DFT results

compound	symmetry	system	functional	remark	result	measured
YScAl2N4	P2/m	-1.5% biaxial strain in the (001) plane	LDA	-	softest optical mode frequency at q = 0 (negative if unstable) 131.4 1/cm	-
ordered Sn0.25Si0.75S2	C2	-	GGA-PBE	doubtful	hole effective mass m_h* harmonically averaged over directions 1.899 m₀	-
Ni3CdN (nickel cadmium nitride)	Pm-3m	-	GGA-PBE	-	calculated band gap 0.00 eV	-
Ba2ZrTiO6	Fm-3m	at 7.5 GPa	GGA-PBE	-	a-axis lattice constant 8.123 Å; mass density 6.317 g/cm^3; mean NN distance 2.164 Å; d_min(Ti–first shell) 1.972 Å; longest Ti–neighbour distance in the first coordination sphere 1.972 Å; ΔV/V -4.259 %	-
TiNb4CN4	R3m	-	PET-OMat-S (machine-learned potential)	-	elastic tensor component C44 145.6 GPa; Hill-averaged Poisson ratio 0.314; v_L (polycrystal) 7.580 km/s; polycrystalline transverse sound velocity 3.946 km/s; elastic-constant Debye temperature T_D 593.3 K	TiNb4CN4 (alloy, Fm-3m): Poisson's ratio 0.24 (sound velocity)
ordered Cd0.5Mg0.5SnO3	R3	+1.2% equibiaxial strain in (11-20)	GGA-PBE	-	calculated E_g^dir 1.653 eV	-
greenockite (cadmium monosulfide)	-	-	GGA-PBEsol	-	softest optical mode frequency at q = 0 (negative if unstable) 41.80 1/cm	-
ordered WSe1.5S0.5	Cm	+1.5% equibiaxial strain in (100)	PBE+D3(BJ)	-	longest Se–neighbour distance in the first coordination sphere 2.554 Å; out-of-plane strain normal to (100) -0.841 %	-
HfS3	-	sheet, +0.8% biaxial strain in its plane	GGA-PBEsol	-	conduction band minimum below the vacuum level 4.89 eV	-
SnGe6Pb	Pm	-2% equibiaxial strain in (100)	GFN1-xTB (tight binding)	-	strain energy 6.977 meV atom⁻¹; half-trace of the in-plane stress tensor (compression negative) -2.125 GPa	-
LaInO3	R-3c	-	GGA-PBEsol	-	calculated band gap 2.98 eV	-
Hg2Cd4STe5	P3m1	uniaxially strained by +2% along [0001], zero transverse strain	MACE-MPA-0 (machine-learned potential)	-	strain energy 2.586 meV atom⁻¹; stress along the uniaxial loading direction (positive for tension) 1.172 GPa	-